Calculated properties

Calculations on rhombohedral MgGeN2 (R3m) ((0001) biaxial strain, ε_∥ = +1.5%, ε_⊥ = 0) with mBJ yield a calculated band gap of 1.16 eV. As measured, MgGeN2 (Pna21) has a band gap of 4.28 eV (film, optical transmittance).
With DFT-PBE, we obtain for monoclinic RuCo (C2/m) (+2.25% [010] uniaxial strain, lateral dimensions fixed) a mean distance to the nearest neighbour of 2.547 Å, a shortest distance from Co to its first shell of neighbours of 2.528 Å and a longest distance from Co to its first shell of neighbours of 2.707 Å.
Calculations on cubic GeTe (Fm-3m) with PW91 yield a calculated smallest direct gap of 0.386 eV.
With HSEsol, we obtain for orthorhombic Li3TaO4 (Pmn21) a calculated smallest direct gap of 6.902 eV. Experimentally, Li3TaO4 (alloy, Fm-3m) has a smallest direct gap of 4.95 eV (diffuse reflectance).
Calculations on tetragonal Cu2InAlTe4 (I-4) (under uniaxial strain of +2.4% in the [110] direction) with DFT (LDA) yield a mean electron effective mass of 0.05 electron masses.
Calculations on B-Nb2O5 (under uniaxial strain of +0.8% in the [010] direction) with DFT-PBEsol (remark: doubtful) yield a hole mass (harmonic mean over directions) of 2.657 m_e.
Calculations on monoclinic TaMo3S6Se2 (Pm) ((001) plane strained biaxially by +2%) with PBE+D3(BJ) yield a longest distance from Ta to its first shell of neighbours of 2.577 Å and a strain normal to the (001) plane of -0.583 %.
With DFT-PBE, we obtain for rhombohedral ordered Sn0.25Si0.25Ge0.5 (R-3m) ((0001) plane strained biaxially by +2.25%) a strain normal to the (0001) plane of -1.222 %.
With DFT-PBE, we obtain for monoclinic WSi3O8 (C2/m) (remark: doubtful) a shear modulus (Hill average) of 166.5 GPa, a Young's modulus (Hill average) of 412.5 GPa, a Poisson's ratio (Hill average) of 0.239, a longitudinal speed of sound in a polycrystal of 8.892 km/s, a transverse speed of sound in a polycrystal of 5.208 km/s and an elastic Debye temperature of 828.7 K.
With DFT-PBEsol, we obtain for hexagonal Li2Ag (P6/mmm) a volume of 15.6 Å³ per atom.
Calculations on tetragonal ZrSiS (P4/nmm) ((001) plane strained biaxially by +1%) with MACE-MPA-0 (machine-learned potential) (remark: without LO-TO splitting) yield a highest zone-center phonon frequency of 319 cm⁻¹. In the lab, unstrained ZrSiS (tetragonal PbFCl-type, P4/nmm) shows a highest zone-centre phonon of 347 cm⁻¹ (single crystal, 300 K, Raman spectroscopy).
Calculations on tetragonal TiNbRu2 (P4/mmm) with DFT-PBE yield a resistivity times mean free path, ρλ (in the basal plane) of 9.218 10⁻¹⁶ Ω m², a resistivity times mean free path, ρλ (along c) of 11.18 10⁻¹⁶ Ω m², a Poisson's ratio (Hill average) of 0.332, a longitudinal speed of sound in a polycrystal of 6.027 km/s, a transverse speed of sound in a polycrystal of 3.020 km/s and an elastic Debye temperature of 406.9 K.